First-principles data

Within SevenNet-0 (machine-learned potential), O at the N position (next to 2 In, 2 Sc and 2 Y) in monoclinic In3 N8 Sc4 Y1 (space group C2/m) (substituted fraction x = 1/16) is found to have a ΔE_sub of -2.3 eV.
Sb at the Se position (next to 1 Ta and 2 W) in a sheet of S2 Se2 Ta1 W1 (substituted fraction x = 1/12) was studied in DFT-r2SCAN, where its ΔE_sub equals 2.0 eV.
A (100) slab of Cu1 Ga1 Pd1 (around 8 Å in thickness) was studied in DFT-PBEsol, where its density of states N(E) averaged over approximately EF ± 0.2 eV equals 0.498 states/eV per atom.
Within DFT-HSE06, orthorhombic Ba1 Ru1 Y3 (space group Pmma) is found to have a density of states N(E) averaged over approximately EF ± 0.2 eV of 0.730 states/eV per atom.
Within DFT-r2SCAN, tetragonal Mg1 Ru2 Sn2 (space group P4/mbm) is found to have a formation energy from the elements of -0.1 eV atom⁻¹.
monoclinic La3 Pt2 Si4 (space group C2/m) was studied in DFT (LDA), where its density of states N(E) averaged over approximately EF ± 0.2 eV equals 0.595 states/eV per atom.
Within SevenNet-0 (machine-learned potential), the (100) tetragonal N1 Ni1 Si1 Sr1 surface (space group P4/nmm) (7.5-Å-thick slab) is found to have a surface energy of 0.9 J m⁻².
Within DFT-r2SCAN, F substituting for O (4-fold site) in KLaTi2O6 (space group C2/m) (1 in 18) is found to have a ΔE_sub of 0.5 eV.
Ta3Ti3In2 (space group I4mm) was studied in DFT-PBEsol, where its volume equals 18 Å^3/atom.
the (001) beta-osmium tetraphosphide surface (18.7-Å-thick slab) was studied in DFT-r2SCAN, where its CBM depth below vacuum equals 4.7 eV.
PbCd3Se2S2 (space group Pmm2) was studied in WC (remark: doubtful), where its direction-averaged hole mass mh (harmonic mean) equals 1.405 m_e.
cubic Ca1 Co4 La1 (space group F-43m) was studied in DFT-HSE06 (remark: doubtful: the cells may be in different spin or electronic states, so their differences needn't come from the stated change), where its density of states N(E) averaged over approximately EF ± 0.4 eV equals 0.512 states/eV per atom, its spin polarisation near the Fermi level equals -26.61 % and its maximum local spin moment equals 1.729 Bohr magnetons.
Re at the Fe position in cubic Fe3 Ge1 (space group Pm-3m) (substituted fraction x = 1/24) was studied in DFT-PBEsol, where its density of states N(E) averaged over approximately EF ± 0.4 eV equals 0.906 states/eV per atom, its spin polarisation near the Fermi level equals -46.32 %, its net spin magnetisation per cell equals 50.36 Bohr magnetons and its maximum local spin moment equals 2.292 Bohr magnetons.
the (110) monoclinic Bi2 Ga1 In1 surface (space group C2/m) (8.5-Å-thick slab) was studied in DFT-PBEsol (remark: doubtful), where its density of states N(E) averaged over approximately EF ± 0.2 eV equals 0.500 states/eV per atom.
Within PET-OMat-S (machine-learned potential), hexagonal In3 Ti4 (space group P6₃/m) is found to have a min. optical phonon freq. at Γ (imag. as negative) of 68.01 1/cm.
As at the Te position in cubic F1 Rb3 Te1 (space group Pm-3m) (substituted fraction x = 1/7) was studied in DFT-r2SCAN, where its a equals 5.516 Å, its doped-site bond distance d_avg, averaged over the 12 nearest neighbours equals 3.878 Å and its volume change per atom equals -0.396 %.
A neutral Zr-on-Ti antisite (next to 8 Si, 2 Ti and 2 Zr) in monoclinic Si6 Ti3 V2 Zr1 (space group Pm) (supercell of 24 atoms) was studied in DFT-r2SCAN, where its density of states N(E) averaged over approximately EF ± 0.4 eV equals 0.587 states/eV per atom.
Ge at the Sn position in rhombohedral ZnSnO₃ (zinc metastannate) (space group R32) (Ge doping level: 12.5%) was studied in DFT-HSE06, where its calculated max. energy gap near EF equals 3.138 eV and its calculated E_LUMO − E_HOMO equals 3.138 eV. As measured, undoped ZnSnO3 (R-3) has a band gap of 3.7 eV (powder, optical absorption).
Within SevenNet-l3i5 (machine-learned potential), the (100) orthorhombic Cs1 Cu5 Se3 surface (space group Pmma) (9.9-Å-thick slab) is found to have a surface energy of 0.3 J m⁻².
CaCu2As2 (space group P4/nmm) was studied in DFT-r2SCAN, where its a equals 4.153 Å, its cell parameter along the c axis equals 10.20 Å, its crystallographic density Dx equals 5.983 g cm⁻³, its mean nearest-neighbour distance equals 2.566 Å and its shortest interatomic distance equals 2.365 Å.
Within DFT-HSE06, Sn at the Tl position in cubic F6 Pd1 Tl2 (space group Fm-3m) (substituted fraction x = 1/8) (remark: doubtful: it includes the strain energy of another functional's geometry) is found to have a ΔE_sub of -0.5 eV.
Within optB88-vdW, the (100) surface of Zr2IrPtSi2 (space group Pmn21) (3.9 Å film) (remark: doubtful: the average over energy may be far from the value at the Fermi level itself, and can even change the other way) is found to have a density of states N(E) averaged over approximately EF ± 0.2 eV of 0.834 states/eV per atom.
Hf at the In position (site 1 of 2) in indium(III) antimonide-IV (space group Cmcm) (substituted fraction x = 1/12) was studied in DFT-r2SCAN, where its density of states N(E) averaged over approximately EF ± 0.4 eV equals 0.371 states/eV per atom.
The (110) surface of Ca4FeO5 (space group I4/m) (10.4 Å film) was studied in PET-OMat-S (machine-learned potential), where its surface energy equals 1.1 J m⁻².
Within MACE-MPA-0 (machine-learned potential), the (110) tetragonal Fe4 Ru1 Zr5 surface (space group P4/mmm) (4.5-Å-thick slab) is found to have a surface energy of 1.7 J m⁻².
the (101) tetragonal La3 Zn2 surface (space group I4/mmm) (7.3-Å-thick slab) was studied in DFT-PBEsol, where its surface energy equals 1.1 J m⁻².
Within MACE-MPA-0 (machine-learned potential), monoclinic Co2 Ni2 Ta3 Zr5 (space group Cm) is found to have a formation energy from the elements of -0.2 eV atom⁻¹.
trigonal Ni1 O6 Ru1 Sr1 (space group P312) was studied in SevenNet-l3i5 (machine-learned potential), where its bulk modulus B equals 97 GPa.
orthorhombic Pd1 Ta3 (space group Cmmm) was studied in DFT (LDA) (remark: doubtful: it includes the strain energy of another functional's geometry), where its formation energy from the elements equals -0.2 eV atom⁻¹.
Within DFT-PBEsol, the (11-20) surface of ZnGeN2 (space group R3m) (6.4 Å film) is found to have a surface energy of 1.3 J m⁻².
Within DFT-HSE06, Ni substituting for Zn in chalcopyrite ZnSiAs2 (space group I-42d) (1 in 8) is found to have a calculated E_LUMO − E_HOMO of 0.000 eV, a net spin magnetisation per cell of 2 Bohr magnetons and a maximum local spin moment of 1.117 Bohr magnetons.
monoclinic As2 La5 P2 Sb1 (space group C2/m) was studied in MACE-MPA-0 (machine-learned potential), where its speed of sound (shear waves, polycrystal) equals 2.655 km/s and its θD from elastic constants equals 281.9 K.